Calculated properties

[r2SCAN] YAG (Y3Al5O12) [Ia-3d]: lattice parameter a = 12.009 Å; vs measured: a = 12 Å (cubic)
[revPBE+D3] Cs2O12TeW3 [No. 173]: lattice parameter a = 7.400 Å, c-axis length = 12.614 Å; vs measured: a = 7.328, c = 12.408 Å (296 K, diffraction)
[vdW-DF-cx] orpiment (As2S3) [P21/c]: lattice parameter a = 4.043 Å, b lattice parameter = 9.416 Å, c-axis length = 12.214 Å, ∠(a, c) = 108.89 deg; vs measured: a = 4.263, b = 9.606, c = 12.184 Å (monoclinic alpha (orpiment), 300 K, P21/c setting, synchrotron powder XRD, on the paper's own axes)
[SCAN] Li2O [No. 225]: lattice parameter a = 4.568 Å; vs measured: a = 4.611 Å (anti-fluorite, 298 K)
[vdW-DF3-opt2] alpha-MnS [No. 225]: lattice parameter a = 5.085 Å; vs measured: a = 5.223 Å (rock salt)
[HSE06+D3] Ag5IO6 [No. 167]: lattice parameter a = 5.853 Å, c-axis length = 32.250 Å; vs measured: a = 5.937, c = 32.147 Å (diffraction)
[vdW-DF-cx] Cs2Ag2TiS4 [P42/mcm]: lattice parameter a = 5.958 Å, c-axis length = 13.547 Å; vs measured: a = 6.024, c = 13.566 Å (153 K, diffraction)
[BLYP] mullite-type AlBO4Pb: lattice parameter a = 7.317 Å, b lattice parameter = 5.884 Å, c-axis length = 8.166 Å; vs measured: a = 6.921, b = 5.713, c = 8.021 Å (diffraction, on the paper's own axes)
[PBEsol] Cl4OW [No. 79]: lattice parameter a = 8.824 Å, c-axis length = 3.881 Å; vs measured: a = 8.463, c = 3.989 Å (tetragonal, X-ray powder diffraction)
[LDA] hexagonal close-packed Tm: lattice parameter a = 3.434 Å, c-axis length = 5.321 Å; vs measured: a = 3.538, c = 5.555 Å (hcp)
[r2SCAN] β-Mo2N: lattice parameter a = 4.256 Å, c-axis length = 7.922 Å; vs measured: a = 4.204 Å (β, tetragonal)
[RPBE] Ir3Ge7-type Mo3Sb7: lattice parameter a = 9.721 Å; vs measured: a = 9.569 Å (Guinier X-ray powder diffraction)
[HSEsol] thiospinel CuS4V2: lattice parameter a = 9.803 Å; vs measured: a = 9.8 Å (cubic spinel)
[revPBE+D3] spinel CdCr2Se4 [Fd-3m] (remark: D3 may have made this false): lattice parameter a = 10.637 Å; vs measured: a = 10.755 Å (spinel)
[LDA] BaSO4 [Pnma]: lattice parameter a = 8.730 Å, b lattice parameter = 5.312 Å, c-axis length = 7.020 Å; vs measured: a = 8.881 Å (synchrotron powder XRD, on the paper's own axes)
[PBE+D3] AlRe2 [No. 139]: lattice parameter a = 2.977 Å, c-axis length = 9.546 Å; vs measured: a = 2.98, c = 9.58 Å (powder)
[optB88-vdW] Cl4Zr [No. 13]: lattice parameter a = 6.309 Å, b lattice parameter = 7.367 Å, c-axis length = 6.231 Å, ∠(a, c) = 109.07 deg; vs measured: a = 6.361, b = 7.407, c = 6.256 Å (X-ray diffraction, on the paper's own axes)
[HSE06] β-BFe [No. 62]: lattice parameter a = 5.646 Å, b lattice parameter = 2.963 Å, c-axis length = 4.229 Å; vs measured: a = 5.51, b = 2.95, c = 4.06 Å (powder, room-temperature XRD, on the paper's own axes)
[RPBE] Cr3Ir [No. 223]: lattice parameter a = 4.713 Å; vs measured: a = 4.678 Å (A15)
[r2SCANh] Ni2TaAl [Fm-3m]: lattice parameter a = 5.921 Å; vs measured: a = 5.96 Å
[SCAN] zinc-blende BeSe [No. 216]: lattice parameter a = 5.156 Å; vs measured: a = 5.139 Å (sphalerite, 298 K)
[B3LYP] rock-salt SbY: lattice parameter a = 6.278 Å; vs measured: a = 6.163 Å (rock salt, powder XRD refinement)
[BLYP] schafarzikite (FeO4Sb2): lattice parameter a = 8.917 Å, c-axis length = 6.075 Å; vs measured: a = 8.59, c = 5.92 Å (schafarzikite)
[B3LYP] Nb2AlC MAX phase [P63/mmc]: lattice parameter a = 3.153 Å, c-axis length = 13.846 Å; vs measured: a = 3.106 Å (powder, X-ray diffraction)
[BEEF-vdW] Ni3Ti-type Pd3Zr: lattice parameter a = 5.720 Å, c-axis length = 9.408 Å; vs measured: a = 5.612, c = 9.235 Å
[LDA] GdPd [Cmcm]: lattice parameter a = 3.674 Å, b lattice parameter = 10.405 Å, c-axis length = 4.451 Å; vs measured: a = 3.736, b = 10.55, c = 4.548 Å (diffraction, on the paper's own axes)
[r2SCAN+D3] Mg4Nb2O9 [P-3c1]: lattice parameter a = 5.141 Å, c-axis length = 13.949 Å; vs measured: a = 5.171 Å (Nb2Mn4O9 type)
[revPBE] filled skutterudite CeP12Ru4: lattice parameter a = 8.115 Å; vs measured: a = 8.038 Å (X-ray diffraction)
[r2SCAN0] Pd2HfGa [Fm-3m]: lattice parameter a = 6.355 Å
[PBEsol] Na2MnGe2Se6 [I4/mcm]: lattice parameter a = 7.715 Å, c-axis length = 18.714 Å; vs measured: a = 7.772, c = 19.077 Å (153 K, diffraction)
[PBE] defect chalcopyrite Ga2HgS4: lattice parameter a = 5.645 Å, c-axis length = 10.410 Å; vs measured: a = 5.507, c = 10.23 Å (defect chalcopyrite, 298 K)
[LDA] rock-salt LaSb: lattice parameter a = 6.401 Å; vs measured: a = 6.48 Å (NaCl type (B1))